DFT results

At the HSE06 hybrid DFT level, HgMoO4 (P2/c) shows a mean atomic volume of 13.2 A^3/atom. In experiments on HgMoO4 (C2/c), the volume is 13.58 Å³/atom (diffraction).
According to PET-OMat-S (machine-learned potential), rhombohedral Ga2In3P2As3 (R3m) has a mean atomic volume of 26.1 A^3/atom.
According to MACE-MPA-0 (machine-learned potential), hexagonal Al6MnGe2 (P-62m) has a mean atomic volume of 15.9 A^3/atom.
According to DFT (PBEsol), Ru2Co3Si10 (R-3m) (at 5 GPa) has a mean atomic volume of 13.1 A^3/atom.
According to HSE06 hybrid DFT, trigonal AgAuCl6 (P312) (under biaxial strain of +0.75% in the (0001) plane) has a mean atomic volume of 25.2 A^3/atom.
At the DFT (PBEsol) level, AgAlSeSO8 (C2/m) (C2/m order with 0% unlike pairs) shows a mean atomic volume of 12.8 A^3/atom.
According to GFN1-xTB (tight binding), cubic CdCu7 (Fm-3m) has a mean atomic volume of 14.5 A^3/atom.
According to SCAN, Ba5Bi2OTe (P4/mmm) has a mean atomic volume of 39.2 A^3/atom.